Within r²SCAN, F9 Ga2 In1 [P321, trigonal] is found to have a V/N of 12.7 Å^3/atom.
the beta-AgI(11-20) surface [P63mc, hexagonal] was studied in r²SCAN, where its surface formation energy equals 0.10 J m⁻².
Al1 Au1 [Pnma, orthorhombic] was studied in LDA, where its density ρ equals 11.18 g cm⁻³, its E_compound − E_competing phases equals -18 meV atom⁻¹ and its DOS at E_F equals 0.23 per eV per atom. Experiment gives Al1 Au1 (monoclinic B31, P21/m) a density of 10.7 g/cm³.
Ni2 Sn1 [P63/mmc, hexagonal] was studied in r²SCAN, where its modulus of rigidity (G) equals 44 GPa and its Young's modulus E equals 121 GPa.
Ba2 Ge3 O10 Si1 [C2/m, monoclinic] was studied in HSE06, where its HSE06 Fermi surface complexity factor for electrons equals 1, its smallest principal electron effective mass (HSE06) equals 0.31 m_0, its effective mass m* of electrons along the axis of largest mass from the HSE06 hybrid functional equals 0.54 m_0, its smallest HSE06-calculated vertical energy difference between the electron band and the next band near the CB edge equals 0.50 eV, its assured electron Fermi-surface complexity factor N_v*K* at the HSE06 level equals 1 and its assured DOS mass m_d* for electrons from HSE06 equals 0.37 m_0.
Within r²SCAN, the Al3 As4 Mn1(111) surface [P-43m, cubic] is found to have a surface formation energy of 0.87 J m⁻².
Within r²SCAN, the Co1 Sb1 Se1(101) surface [Pmn21, orthorhombic] is found to have a r2SCAN molecular adsorption energy of H2 of -0.36 eV.
Within r²SCAN, Al1 N6 Si1 Ti3 [P21/m, monoclinic] is found to have an E_f of -1.56 eV atom⁻¹.
As3 B1 O6 [P21, monoclinic] was studied in HSE06, where its magnetic moment equals 0.00 μB/atom.
Within r²SCAN, Ca1 La1 Ru1 Sc3 Sn2 [P4/mmm, tetragonal] is found to have a magnetic moment of 0.00 μB/atom.
HfGeBi [P4/nmm] was studied in r²SCAN, where its V/N equals 21.9 Å^3/atom.
Within r2SCAN+U, Hf2 O6 Ti1 [Pbcn, orthorhombic] is found to have a magnetic moment of 0.00 μB/atom.
Within r²SCAN, Be1 Cd1 Te2 [I-42d, tetragonal] is found to have a magnetic moment of 0.00 μB/atom.
Within r²SCAN, Ca1 Ge2 [P-3m1, trigonal] is found to have a modulus of rigidity (G) of 34 GPa and a Young's modulus E of 85 GPa.
Hf2 O5 Se1 Zr1 [P21/c, monoclinic] was studied in r2SCAN+rVV10, where its bulk modulus K equals 166 GPa.
Within r²SCAN, K4Mo2O6S2·3H2O [C2/c, monoclinic] is found to have a computed E_g^dir of 3.61 eV.
Sr1 Ti4 Zn1 [P-3m1, trigonal] was studied in r2SCAN+rVV10 (remark: the magnetic order is undecided), where its magnetic moment equals 0.05 μB/atom.
Within r²SCAN, the Hf1 Ir3 La4 O14(10-14) surface [R-3m, rhombohedral] is found to have a surface formation energy of 1.25 J m⁻².
Gd2MoO6 [C2/c] was studied in HSE06, where its computed E_gap equals 3.40 eV. Experimentally, it has a band gap of 3.28 eV (powder, absorption edge from reflection spectrum).
TlBa2ReO6 [R-3] was studied in HSE06, where its computed E_gap equals 2.29 eV.
O5 Sn2 W1 [C2/m, monoclinic] was studied in HSE06, where its computed E_g^dir equals 3.74 eV, its computed E_g (with SOC) equals 3.18 eV, its density ρ equals 5.97 g cm⁻³ and its E_compound − E_competing phases equals 65 meV atom⁻¹.
Within r²SCAN, O8 Pb3 Sn1 [Immm, orthorhombic] is found to have a bulk modulus K of 153 GPa.
Within r²SCAN, Hf1 O2 S2 Zr1 [P21, monoclinic] is found to have a computed E_gap of 2.93 eV.
Zr3TiIn4Si6Te2 [P21/m] was studied in r2SCAN+rVV10, where its V/N equals 20.3 Å^3/atom.
the B2 La1 Rh2(111) surface [Fddd, orthorhombic] (slab: large) was studied in RPBE, where its DFT-RPBE adsorption energy E_ads of H equals -0.47 eV, its DFT-RPBE adsorption energy E_ads of N equals -1.60 eV and its difference in energy of adsorption (H minus N) at the GGA-RPBE level equals 1.13 eV.
N2 Si1 Zn1 [P3m1, trigonal] was studied in HSE06, where its computed E_gap equals 2.05 eV.
Within the study of adsorption in BEEF-vdW (on RPBE's structures), the Al1 Fe5 Ga2(100) surface [I4/mmm, tetragonal] is found to have a BEEF-vdW ensemble spread in ΔE_ads(COOH) of 0.21 eV, a BEEF-vdW ensemble uncertainty in the adsorption energy difference between COOH and HCOO of 0.22 eV and a BEEF-vdW ensemble spread in ΔE_ads(HCOO) of 0.28 eV.
ZnInGa2AsS4 [P1] was studied in r2SCAN+rVV10, where its computed E_gap equals 2.15 eV.
In2TeSe4 [I4/m] was studied in r2SCAN+rVV10, where its modulus of rigidity (G) equals 18 GPa and its Young's modulus E equals 44 GPa.
the O6 Si2 V1(001) surface [C2, monoclinic] (on: anion) was studied in r2SCAN+U, where its energy of adsorption E_ad of H bound to an anion equals -0.45 eV.
Mn(AsF6)2 [P21] (scheme: MBD-FI, parts: layers) was studied in HSE06+TS (on r2SCAN+U+rVV10's structures), where its HSE06 exfoliation energy E_exf with TS dispersion correction equals 7.5 meV/Å^2.
J-phase Y4Si2O7N2 was studied in an estimate of Ce³⁺'s light (r2SCAN+U ΔSCF and a learned potential's force constants, scaled to measurement), where its estimated Ce³⁺ 5d–4f photoluminescence (PL) energy equals 2.71 eV.